Calculated properties

| Crystal | Symmetry | Case | Functional | Computed energy gap [eV] | experiment |
|---|---|---|---|---|---|
| SrCl2 | Pnnm | - | HSE06 | 6.76 | SrCl2 (Fm-3m): band gap 7.5 eV (Cl K and L2) |
| Ga7SbAs8 | Pm | on the lattice of Ga7AlAs8 | PBEsol | 0.00 | - |
| zinc blende scandium nitride | F-43m | - | AM05 | 2.38 | ScN (rock salt, Fm-3m): band gap 1.2 eV (ARPES) |
| Al4Te2SeS | - | sheet | r2SCAN | 1.73 | - |
| Mo4SeTe7 | Pm | -1.5% biaxial strain in the (001) plane | LDA | 0.69 | - |
| β-Fe2PO5 | - | at 5 GPa | PBEsol | 0.00 | - |
| Tl2Ga2SeSTe2 | - | sheet | HSE06+D3(BJ) | 1.72 | - |
| Ga3AlAs4 | Amm2 | at 4 GPa | HSE03 | 1.49 | Ga0.75Al0.25As (alloy, F-43m): band gap 1.81 eV (film, 300 K, direct, reflectivity) |
| LuScO2Br2 | P4mm | under biaxial strain of -3.6% in the (001) plane, other dimensions fixed | PBE+D3(BJ) | 3.62 | - |
| IrAgCuAl9 | P4mm | - | PBE | 0.00 | - |
| GeSi3O8 | P3 | +2.4% (0001) biaxial strain | PBE0@PBE | 7.34 | - |
| ScInO3 | R32 | - | PBE | 2.96 | - |
| InGaAlAs3 | P3m1 | -1.5% (0001) biaxial strain | B3LYP | 1.01 | - |
| In2Ga2SeTe3 | Fmm2 | -2.25% (001) biaxial strain | PBE | 0.00 | - |
| Sn3C9Si4 | P3m1 | - | PBEsol | 0.00 | - |
| BiSb3Te6 | - | sheet | HSE06 | 1.09 | - |
| Li8HfO6 | R-3 | -1.5% (0001) biaxial strain | HSEsol | 7.16 | - |
| NiCu5 | C2/m | +2% (001) biaxial strain | r2SCAN | 0.00 | - |
| SrAu2Se4 | I41/a | - | PBEsol | 0.36 | - |
| CdGa2S4 | Fd-3m | +1.2% uniaxial strain along [001] | HSE06@PBE | 2.32 | unstrained CdGa2S4 (defect chalcopyrite, I-4): band gap 3.44 eV (298 K) |
| TiSiC2 | P3m1 | - | HSE06 | 1.86 | - |
| Ba4ZrTiSn2O12 | I4/mmm | +2% (100) biaxial strain | r²SCANh | 3.26 | - |
| MnCoTe2S2 | Pm | +3.6% biaxial strain in the (001) plane | AM05 | 0.00 | - |
| MnTe2 (manganese ditelluride) | Fd-3m | - | HSE06 | 0.00 | - |